First-principles data

When ZrSi5N8 (R-3m) is calculated with PBE0@PBE, the calculated smallest valence-to-conduction band gap at the same k-point is 3.715 eV.
We ran GW (G0W0@PBEsol) on sphalerite ZnTe (+3% (001) biaxial strain, out-of-plane dimension fixed) and found that its calculated smallest valence-to-conduction band gap at the same k-point is 1.817 eV. Experimentally, unstrained ZnTe (F-43m) has a band gap of 2.26 eV.
We ran DFT (LDA) on high-temperature Ru₂Ge₃ and found that its calculated smallest valence-to-conduction band gap at the same k-point is 0.332 eV. In experiments on Ru2Ge3 (P-4c2), the band gap is 0.34 eV (tetragonal high-temperature phase, high-temperature phase, gap derived from resistivity, resistivity vs temperature).
We ran HSE06@PBE on Ga2 S1 Se1 (P6₃mc, no. 186) (ε_biax = -0.5% in the (0001) plane) and found that its calculated smallest valence-to-conduction band gap at the same k-point is 2.254 eV.